Simulation summary

According to DFT-r2SCAN, PZT 50/50 (P4/mmm) has an onset energy of strong light absorption (abs. coeff. 10/μm) of 3.408 eV, a reflectance at 589 nm of 22.05 %, a n(589 nm) of 2.771, an optical extinction coefficient at a wavelength of 589 nm of 0.000, a n(193 nm) of 2.616 and an optical extinction coefficient at a wavelength of 193 nm of 1.652. When PbZr0.5Ti0.5O3 (alloy, P4mm) is measured, the refractive index is 2.54 (film, ellipsometry at 633 nm).

At the mBJ level, CsNbN$_{2}$ (Fd$\bar{3}$m) shows an onset energy of strong light absorption (abs. coeff. 10/μm) of 2.396 eV, a reflectance at 589 nm of 26.07 %, a n(589 nm) of 3.084, an optical extinction coefficient at a wavelength of 589 nm of 0.095, a n(193 nm) of 1.906 and an optical extinction coefficient at a wavelength of 193 nm of 1.086.

At the TASK level, SiSe2 (Ibam) (at 6 GPa) shows an onset energy of strong light absorption (abs. coeff. 10/μm) of 3.981 eV, a reflectance at 589 nm of 18.74 %, a n(589 nm) of 2.526, an optical extinction coefficient at a wavelength of 589 nm of 0.000, a n(193 nm) of 2.996 and an optical extinction coefficient at a wavelength of 193 nm of 1.531.

At the DFT-HSE06 level, PdTeO$_{3}$ (P2$_{1}$/m) shows an onset energy of strong light absorption (abs. coeff. 10/μm) of 3.322 eV, a reflectance at 589 nm of 17.06 %, a n(589 nm) of 2.407, an optical extinction coefficient at a wavelength of 589 nm of 0.000, a n(193 nm) of 2.037 and an optical extinction coefficient at a wavelength of 193 nm of 1.166.

According to DFT-r2SCAN, BaGeAs$_{2}$O$_{8}$ (C2/m) (-0.8% biaxial strain in the (001) plane) has an onset energy of strong light absorption (abs. coeff. 10/μm) of 5.317 eV, a reflectance at 589 nm of 8.657 %, a n(589 nm) of 1.834, an optical extinction coefficient at a wavelength of 589 nm of 0.000, a n(193 nm) of 2.203 and an optical extinction coefficient at a wavelength of 193 nm of 0.431.

At the HSE06+D3 level, bismuth fluoride (Cmcm) shows an onset energy of strong light absorption (abs. coeff. 10/μm) of 6.870 eV, a reflectance at 589 nm of 7.487 %, a n(589 nm) of 1.753, an optical extinction coefficient at a wavelength of 589 nm of 0.000, a n(193 nm) of 2.266 and an optical extinction coefficient at a wavelength of 193 nm of 0.006. When BiF3 (cubic, Fm-3m) is measured, the refractive index is 1.74 (at 589 nm).

According to DFT-PBEsol, YScAl$_{2}$N$_{4}$ (I$\bar{4}$m2) has an onset energy of strong light absorption (abs. coeff. 10/μm) of 2.608 eV, a reflectance at 589 nm of 27.68 %, a n(589 nm) of 3.194, an optical extinction coefficient at a wavelength of 589 nm of 0.278, a n(193 nm) of 2.840 and an optical extinction coefficient at a wavelength of 193 nm of 1.909.

According to DFT-PBEsol, Ba$_{2}$BiTaO$_{6}$ (C2/m) (-0.75% uniaxial strain along [001]) has an onset energy of strong light absorption (abs. coeff. 10/μm) of 3.161 eV, a reflectance at 589 nm of 19.85 %, a n(589 nm) of 2.607, an optical extinction coefficient at a wavelength of 589 nm of 0.000, a n(193 nm) of 1.790 and an optical extinction coefficient at a wavelength of 193 nm of 1.327.

At the r2SCAN+D3(BJ) level, PO$_{2}$ (Im$\bar{3}$) shows an onset energy of strong light absorption (abs. coeff. 10/μm) of 4.568 eV, a reflectance at 589 nm of 9.884 %, a n(589 nm) of 1.917, an optical extinction coefficient at a wavelength of 589 nm of 0.000, a n(193 nm) of 1.429 and an optical extinction coefficient at a wavelength of 193 nm of 0.595.

At the DFT-r2SCAN level, YbFCl (P4/nmm) (at 6 GPa) shows an onset energy of strong light absorption (abs. coeff. 10/μm) of 8.175 eV, a reflectance at 589 nm of 8.574 %, a n(589 nm) of 1.828, an optical extinction coefficient at a wavelength of 589 nm of 0.000, a n(193 nm) of 2.091 and an optical extinction coefficient at a wavelength of 193 nm of 0.001.

According to GW (G0W0 from PBEsol), Ca$_{2}$SnGeO$_{6}$ (I4/m) (on the lattice of Ca2TiGeO6) has an onset energy of strong light absorption (abs. coeff. 10/μm) of 6.070 eV, a reflectance at 589 nm of 9.157 %, a n(589 nm) of 1.868, an optical extinction coefficient at a wavelength of 589 nm of 0.000, a n(193 nm) of 2.159 and an optical extinction coefficient at a wavelength of 193 nm of 0.200.

According to DFT-r2SCAN, Ga$_{4}$PAsSb$_{2}$ (Amm2) has an onset energy of strong light absorption (abs. coeff. 10/μm) of 1.747 eV, a reflectance at 589 nm of 38.78 %, a n(589 nm) of 4.107, an optical extinction coefficient at a wavelength of 589 nm of 0.868, a n(193 nm) of 1.126 and an optical extinction coefficient at a wavelength of 193 nm of 2.538.

According to sX-LDA, Fr$_{2}$NaLiSe$_{2}$ (P$\bar{4}$m2) (-1.5% uniaxial strain along [100]) has an onset energy of strong light absorption (abs. coeff. 10/μm) of 3.414 eV, a reflectance at 589 nm of 15.54 %, a n(589 nm) of 2.302, an optical extinction coefficient at a wavelength of 589 nm of 0.001, a n(193 nm) of 1.551 and an optical extinction coefficient at a wavelength of 193 nm of 1.310.

According to DFT-HSE06, Ba$_{2}$CdSeO$_{6}$ (Fm$\bar{3}$m) (on the lattice of Ba2MgSeO6) has an onset energy of strong light absorption (abs. coeff. 10/μm) of 5.188 eV, a reflectance at 589 nm of 12.27 %, a n(589 nm) of 2.078, an optical extinction coefficient at a wavelength of 589 nm of 0.000, a n(193 nm) of 2.238 and an optical extinction coefficient at a wavelength of 193 nm of 0.133.

According to rev-vdW-DF2, Sb$_{4}$Se$_{2}$S$_{3}$ (C2/c) has an onset energy of strong light absorption (abs. coeff. 10/μm) of 1.272 eV, a reflectance at 589 nm of 42.85 %, a n(589 nm) of 3.806, a n(193 nm) of 1.315 and an optical extinction coefficient at a wavelength of 193 nm of 1.642.

At the mBJ level, LuScCu$_{2}$O$_{2}$Se$_{2}$ (P4mm) shows an onset energy of strong light absorption (abs. coeff. 10/μm) of 2.371 eV, a reflectance at 589 nm of 27.16 %, a n(589 nm) of 3.176, an optical extinction coefficient at a wavelength of 589 nm of 0.029, a n(193 nm) of 2.509 and an optical extinction coefficient at a wavelength of 193 nm of 1.823.